DFT results

DFT (r2SCAN) predicts that gallium at the silicon position (GaSi) in GeSiO$_{4}$ (space group Cmmm) (on 1 of 8 sublattice sites) has a calculated width of the largest electronic gap close to E$_{F}$ of 3.927 eV and a calculated energy of the lowest unoccupied state relative to the highest occupied state of 0.000 eV.
DFT (PBE) predicts that a neutral interstitial oxygen atom (O$_{i}$) in In$_{3}$AlP$_{4}$ (space group P-4m2) (32-atom cell, μ$_{i}$ = μ$_{i}$(pure element)) has a formation energy of -2.10 eV.
DFT-LDA gives a two-dimensional crystal of CuI (space group P3m1) (2L) a CBM effective mass of 0.27 m_e.
MACE-MPA-0+D3(BJ) (machine-learned potential) predicts that a neutral Se vacancy in 2H-MoSe2 (space group P63/mmc) (24-atom cell, Mo-rich) has a formation energy of 1.87 eV.
DFT (r2SCAN) gives Zn$_{3}$Al$_{5}$ (space group P2/m) a length of lattice vector a of 4.828 Å, a b of 2.824 Å, a lattice parameter c of 9.060 Å and a conventional unit-cell parameter β of 90.33 °.
DFT (PBE) predicts that a (11-20)-oriented surface of CuZnS$_{2}$ (space group P3m1) (film thickness 7.5 Å) has an average nearest-neighbor distance ⟨d$_{NN}$⟩ of 2.236 Å, a slab thickness d between the centres of the outermost atoms of 6.149 Å and a separation of the closest pair of atoms of 2.156 Å.
SevenNet-0+D3(BJ) (machine-learned potential) predicts that KO3Br (space group R3m) has an average volume per atom of 17.3 Å³/atom. In the lab, it shows a volume of 16.95 Å³/atom (diffraction).
r²SCAN+rVV10 gives germanium at the silicon position (GeSi) (next to 2 Si, 4 Ti and 3 Zr) in ZrTiSi$_{2}$ (space group Pmn2$_{1}$) (on 1 of 16 sublattice sites) (remark: doubtful: it includes the strain energy of another functional's geometry) an energy of substitution of 0.29 eV.
RPBE predicts that the (001) surface of B20 CoSi (space group P213) (4.4 Å film) (remark: doubtful: it includes the strain energy of another functional's geometry) has a γ$_{surf}$ of 1.64 J/m2.
DFT (PBE) gives Sn substituting for As (site 1 of 2) in Cu8SbAs3 (space group Amm2) (1 in 6) an energy of substitution of 0.04 eV.
DFT (r2SCAN) predicts that a neutral O vacancy (4-fold site) in Na4SeSO8 (space group F222) (28-atom cell) has a mean radial shift ⟨Δr⟩ of the defect's first neighbours (negative if inward) of -0.246 Å and a displacement d$_{max}$ of the most displaced host atom of 0.280 Å.
DFT (r2SCAN) predicts that a (11-20)-oriented surface of ZrWC$_{2}$ (space group P-6m2) (film thickness 7.7 Å) has an E$_{vac}$ − E$_{F}$ of 3.81 eV.